1. BiSbTe3, sheet: HSE06@PBE calculated lowest direct bandgap 1.393 eV
2. tetragonal titanium ruthenium oxide TiRuO4 in P-421m: GGA-PBE atomic volume 10.7 Å^3/atom
3. tetragonal barium strontium hafnium oxide BaSrHf2O6 in P4/mmm, at the lattice parameters of BaSrTi2O6: HSE calculated lowest direct bandgap 5.532 eV
4. PtV2P2Br2 in C2/m: GGA-PBE lowest optical phonon frequency at Γ (imaginary shown as negative) 82.58 cm-1
5. orthorhombic tantalum vanadium silicide Ta2VSi6 in C222: SCAN mean density of states in a window of roughly ±0.2 eV centred on EF 0.394 states/eV per atom
6. orthorhombic BaSrZrRuO6 in Pmmm: SevenNet-0 (machine-learned potential) atomic volume 14.1 Å^3/atom
7. trigonal Re2S2SeTe in P3m1: LDA net magnetization 0.03 μB/atom
8. monoclinic magnesium cadmium zinc oxide MgCdZnO3 in Cm, sheared by +3% between the [010] and [001] axes: PBE+D3 strain energy Es 1.827 meV per atom, σ_shear 1.447 GPa
9. monoclinic sodium chromium cobalt oxide Na3Cr2CoO6 in C2/m: PBE+U net magnetization 0.00 μB/atom
10. tetragonal NaYAsBr in P4/mmm, -2% (001) biaxial strain: GGA-PBEsol atomic volume 23.6 Å^3/atom
11. rock salt HfN, P = 4 GPa: GGA-PBEsol cell parameter a 4.477 Å, volumetric mass density 14.25 g/cc, average nearest-neighbor distance 2.238 Å, shortest bond length from Hf to its first coordination sphere 2.238 Å, first-shell Hf bond distance (max.) 2.238 Å, relative change in volume ΔV/V0 -1.330 % [expt.: HfN (Fm-3m) at ambient pressure: a = 4.52 Å (experimental value quoted from Structure Reports), density 13.8 g/cm³]
12. ZrTi3Se8 in C222: LDA (remark: doubtful: it includes the strain energy of another functional's geometry) ΔHf -0.98 eV atom⁻¹